Calculated properties

BaSr2Ru3O9 in No. 123, -2% axial strain in the [100] direction / MACE-MPA-0 (machine-learned potential) / volume 12.8 Å³ per atom
VPbO4 in No. 65 / PET-OMat-S (machine-learned potential) (remark: not the ground state) / volume 12.4 Å³ per atom
Rb4PCl in No. 187, at 2 GPa / PBEsol / volume 30.9 Å³ per atom
In4AlGaSe3S3 in No. 8, at 1.5 GPa / LDA / volume 21.5 Å³ per atom
Zn4Te3S in Cm, +2% uniaxial strain along [010] / CHGNet 0.3.0 (machine-learned potential) / volume 27.6 Å³ per atom
Hf2Nb2CrN5 in No. 139, under biaxial strain of -2.4% in the (001) plane / PBEsol / volume 10.2 Å³ per atom
Al4O5 in No. 63 / LDA+U / volume 10.0 Å³ per atom
BaCuSnO4 in I4mm / MACE-MPA-0 (machine-learned potential) / volume 14.0 Å³ per atom
SnGeO3 in C2/m, -1.5% biaxial strain in the (001) plane / rev-vdW-DF2 / volume 13.6 Å³ per atom
SnSiGe2 in P-4m2 / r2SCAN / volume 24.8 Å³ per atom
zinc-blende VN in No. 216 / WC / volume 10.6 Å³ per atom [measured: VN (Fm-3m): volume 8.82 Å³/atom (293 K, diffraction)]
InGaAsP in No. 8, under biaxial strain of -1% in the (010) plane / PET-OMat-S (machine-learned potential) / volume 24.8 Å³ per atom
Ti2MoPtSi4 in No. 6, at 16 GPa / PET-MAD-S 1.6 (machine-learned potential) / volume 13.5 Å³ per atom
Cs2Cr2Al2O7 in No. 44 / PBE+U / volume 19.4 Å³ per atom
VS2 in Imma / PBE+D3(BJ) / volume 28.7 Å³ per atom
Ti3Mo2Cu5 in No. 156 / PBEsol / volume 13.7 Å³ per atom